We ran DFT (PBE) on a neutral Pt-on-Zn antisite in orthorhombic AgPt$_{2}$Zn (Pmmm, no. 47) (under +1% of biaxial strain in the (100) plane ({100} on the underlying tetragonal axes), 32-atom cell, from the pure elements) (remark: doubtful: it includes the strain energy of another functional's geometry) and found that its formation energy is 1.4 eV.

When SnO (P4/nmm) is measured, the ionisation energy is 4.65 eV (film, p-type, measured in air, photoelectron spectroscopy in air). When a sheet of α-SnO (P4/nmm) (3 layers) is calculated with rev-vdW-DF2, the VBM depth below vacuum is 4.5 eV.

When the rhombohedral CHfNTi (11$\bar{2}$0) surface (R3m, no. 160) (4.7 Å film) is calculated with vdW-DF-cx (remark: doubtful: it includes the strain energy of another functional's geometry), the surface energy is 3.8 J m⁻².

When neutral Cu in an interstitial position in rock-salt thallium chloride (Fm$\bar{3}$m, no. 225) (32-atom cell, Tl-rich) is calculated with PET-OMat-S (machine-learned potential), the formation energy is 1.5 eV.

In experiments on TiO (Fm-3m), the volume is 9.11 Å³/atom (diffraction). When epsilon-titanium monoxide is calculated with MACE-MPA-0 (machine-learned potential), the cell volume per atom is 10 Å^3/atom.

We ran PBE+D3(BJ) on a 2D slab of monoclinic MoS$_{6}$W$_{2}$ (Cm, no. 8) (1 layer) and found that its calculated minimum direct band gap is 1.835 eV.

We ran DFT (PBE) on monoclinic AlGa$_{5}$N$_{6}$ (Cm, no. 8) and found that its unit-cell parameter a is 16.64 angstrom, its b is 3.203 angstrom and its length of lattice vector c is 5.210 angstrom.

We ran DFT-LDA on the trigonal CHf$_{2}$N (10$\bar{1}$0) surface (P$\bar{3}$m1, no. 164) (11.0 Å film) and found that its calculated band-gap energy is 0.0 eV.

We ran DFT (r2SCAN) on ZrTiS2Se2 (P-3m1) and found that its density of states within about 0.4 eV of the Fermi energy is 0.137 states/eV per atom.

We ran optB88-vdW on a Bi dopant on a W site in trigonal S$_{2}$Se$_{2}$VW (P3m1, no. 156) (1 in 4) and found that its density of states within about 0.4 eV of the Fermi energy is 0.523 states/eV per atom, its spin polarization near the Fermi level is -15.49 %, its total magnetization of the cell is 2.51 Bohr magnetons and its maximum site-projected spin moment is 0.663 Bohr magnetons.

Experimentally, CrSb (P63/mmc) has a formation enthalpy of -5.999 kJ/mol (powder, 298 K, high-temperature direct synthesis calorimetry). We ran DFT-LDA on NiAs-type CrSb (P63/mmc) (remark: doubtful: it includes the strain energy of another functional's geometry) and found that its E$_{f}$ is 0.3 eV/atom.

When the (11-20) surface of Hg3SeTe2 (P3m1) (4.5 Å film) is calculated with DFT-LDA (remark: doubtful: it includes the strain energy of another functional's geometry), the surface energy is 0.3 J m⁻².

We ran DFT (PBE) on the monoclinic CaLa$_{5}$ (010) surface (C2/m, no. 12) (7.5 Å film) and found that its vacuum work function is 2.8 eV.

When the monoclinic Ni$_{3}$Sn$_{4}$ (001) surface (C2/m, no. 12) (15.0 Å film) is calculated with DFT (PBEsol), the surface energy is 1.1 J m⁻².

We ran DFT (PBE) on the beta-antimony tetroxide (001) surface (11.7 Å film) and found that its vacuum work function is 6.3 eV.

We ran DFT-LDA on trigonal S$_{3}$Se$_{3}$Sn$_{2}$Ti (P3m1, no. 156) and found that its calculated gap between the highest occupied and lowest unoccupied levels is 0.102 eV.

We ran DFT-LDA on a Ga dopant on a W site in hexagonal NbSe$_{4}$W (P$\bar{6}$m2, no. 187) (1 in 4) (remark: doubtful: it includes the strain energy of another functional's geometry) and found that its energy of substitution is 3.2 eV.

When a neutral Ge vacancy defect in argutite (germanium dioxide) (24-atom cell) is calculated with DFT (PBEsol), the mean outward displacement of first-shell atoms from the defect site is 0.073 angstrom and the maximum atomic displacement in the host lattice is 0.095 angstrom.

We ran DFT (PBEsol) on the orthorhombic CoPW (001) surface (Pnma, no. 62) (13.4 Å film) and found that its vacuum work function is 4.4 eV.

We ran DFT (PBE) on a 2D slab of germanium selenide and found that its calculated largest energy gap near the Fermi level is 1.200 eV and its calculated gap between the highest occupied and lowest unoccupied levels is 1.200 eV.

We ran PET-OMat-S (machine-learned potential) on an In dopant on an Al site (site 3 of 5) in rhombohedral Al$_{5}$CuNi (R3m, no. 160) (1 in 20) and found that its energy of substitution is 0.9 eV.

We ran DFT-LDA on the (010) surface of WSiGe (Pmmn) (12.1 Å film) and found that its vacuum work function is 4.7 eV.

In experiments on Cu (phase not stated), the work function is 4.65 eV (polycrystal or average over low-index faces). We ran DFT (PBEsol) on the hcp copper (0001) surface (8.2 Å film) and found that its vacuum work function is 4.9 eV.

We ran DFT (PBEsol) on K2Na4MnCl8 (I4/mmm) (remark: doubtful) and found that its direction-averaged hole mass m$_{h}$ (harmonic mean) is 5.518 m_0.

We ran DFT (PBEsol) on a film, in (11$\bar{2}$0) orientation, of strontium nitride fluoride (about 8 Å thick ({110} on the underlying cubic axes), with Br for the outermost F) and found that its electron affinity χ is 2.1 eV.

When a (0001) film of Ge3N4 (about 8 Å thick, with As for the outermost N) is calculated with DFT-LDA, the VBM depth below vacuum is 5.8 eV.

We ran PET-MAD-S 1.6+D3(BJ) (machine-learned potential) on a 2D slab of rhombohedral BiSbTe$_{3}$ (R3m, no. 160) (2 layers) and found that its energy of cleavage is 0.3 J m⁻².

Measurements on bulk AlPO4 (phase not stated) find an optical gap of 8.1 eV. We ran PBE+D3(BJ) on the cristobalite-type aluminum phosphate (100) surface (I$\bar{4}$, no. 82) (10.2 Å film) and found that its calculated band-gap energy is 3.8 eV.

When a 2D slab of monoclinic ordered WS$_{0.5}$Se$_{1.5}$ (C2/m, no. 12) (1 layer) is calculated with PBE+D3(BJ), the average nearest-neighbor distance ⟨d$_{NN}$⟩ is 2.473 angstrom, the out-of-plane distance between the outermost atoms is 3.425 angstrom, the unit-cell parameter a is 3.254 angstrom and the b is 5.631 angstrom.

We ran DFT (PBE) on a Cd dopant on an Al site in trigonal ordered Sc$_{0.5}$Al$_{0.5}$N (P3m1, no. 156) (16.7% Cd) and found that its calculated largest energy gap near the Fermi level is 2.438 eV and its calculated gap between the highest occupied and lowest unoccupied levels is 0.000 eV.

When a Ga dopant on a Si site (site 1 of 8) in monoclinic NiPd$_{2}$Pt$_{5}$Si$_{8}$ (Pm, no. 6) (12.5% Ga) is calculated with DFT (r2SCAN), the density of states within about 0.4 eV of the Fermi energy is 0.230 states/eV per atom.

When the (101) surface of Na2Zn (I4/mcm) (4.5 Å film) is calculated with PBE+D3(BJ), the vacuum work function is 2.8 eV.